Simulation summary

Cd6HgSeTe6 [Cm]; Stillinger-Weber (force field); bulk elastic modulus: 44 GPa
MnNiC2O6 [R-3]; DFT (PBEsol); bulk elastic modulus: 126 GPa
Sn8CoY2 [P4/mmm, #123]; SevenNet-0 (machine-learned potential); bulk elastic modulus: 63 GPa
HfZrSiGeO8 [Imm2]; SevenNet-0 (machine-learned potential); bulk elastic modulus: 219 GPa
CsCl-type AlCo, constrained to the CoFe lattice; r2SCAN+rVV10; bulk elastic modulus: 188 GPa [experiment: unstrained AlCo (Pm-3m): bulk modulus 162 GPa]
NbPbO3 [Pm-3m, #221]; DFT (LDA); bulk elastic modulus: 211 GPa
In5N4As [Imm2, #44]; PET-MAD-S 1.6 (machine-learned potential); bulk elastic modulus: 111 GPa
Cu [Fm-3m, #225]; DFT (PBEsol); bulk elastic modulus: 165 GPa [experiment: bulk modulus 137.8 GPa]
Cu4NbTi [F-43m, #216]; MACE-MPA-0 (machine-learned potential); bulk elastic modulus: 145 GPa
CuScOTe [Pmm2, #25]; SevenNet-l3i5 (machine-learned potential); bulk elastic modulus: 50 GPa
Sn4Ni3Co [R3, #146]; DFT (PBE); bulk elastic modulus: 102 GPa
6H-ZnS [P63mc, #186], initially P63mc, polymorph 2; SevenNet-l3i5+D3(BJ) (machine-learned potential); bulk elastic modulus: 76 GPa [experiment: ZnS (phase not stated): bulk modulus 77 GPa]
NbScP2Cl2 [Pm, #6]; PBE+D3(BJ); bulk elastic modulus: 83 GPa
SnSi5 [I-4m2]; PET-OMat-S (machine-learned potential); bulk elastic modulus: 75 GPa
Mo3NbS6Se2 [Pm, #6]; GFN1-xTB (tight binding) (remark: doubtful: it relaxed to a cell whose proportions differ from the given one's by over 8%); bulk elastic modulus: 52 GPa
MoWTaP3 [R3, #146]; SevenNet-0 (machine-learned potential); bulk elastic modulus: 216 GPa
Pd3CoHf2Si4 [C222, #21]; MACE-MPA-0 (machine-learned potential); bulk elastic modulus: 182 GPa
ordered MgS0.5Te0.5 [P3m1, #156]; DFT (PBEsol); bulk elastic modulus: 44 GPa
Ir2Co3Si10 [C2/m, #12]; MACE-MPA-0 (machine-learned potential); bulk elastic modulus: 178 GPa
WSiC2 [P3m1]; PET-MAD-S 1.6 (machine-learned potential); bulk elastic modulus: 242 GPa
ordered Ge0.5Si0.5O2 [Cmmm, #65]; PW91; bulk elastic modulus: 247 GPa
Ag [Fm-3m, #225]; DFT (PBE); bulk elastic modulus: 91 GPa [experiment: bulk modulus 100.7 GPa (298 K, isothermal)]
zinc blende GaAs; GFN1-xTB (tight binding); bulk elastic modulus: 56 GPa [experiment: bulk modulus 77 GPa (zincblende)]
Ti2V2Si3Ge [Pmmm]; PET-OMat-S (machine-learned potential); bulk elastic modulus: 142 GPa
Ga4P3Sb [Amm2], on the lattice of In4P3Sb; DFT (PBE); bulk elastic modulus: 17 GPa
CTa2 [P-3m1, #164], constrained to the CV2 lattice; DFT (PBEsol); bulk elastic modulus: 654 GPa
ordered Hg0.5Zn0.5Se [P3m1, #156]; DFT (PBE); bulk elastic modulus: 48 GPa
rock salt InN [Fm-3m, #225], constrained to the HfN lattice; DFT (PBEsol); bulk elastic modulus: 286 GPa [experiment: InN (rock-salt, Fm-3m): bulk modulus 163 GPa (high-pressure phase, zero-pressure value, energy-dispersive XRD)]
trigonal Te [P3121, #152]; DFT (LDA); bulk elastic modulus: 39 GPa [experiment: bulk modulus 23 GPa (298 K)]
ordered Hg0.25Cd0.75S0.75Se0.25 [P3m1, #156]; DFT (r2SCAN); bulk elastic modulus: 58 GPa
YHF2 [P4/mmm, #123]; DFT (PBE); bulk elastic modulus: 56 GPa
WGeSn [C2/m, #12]; MACE-MPA-0 (machine-learned potential); bulk elastic modulus: 165 GPa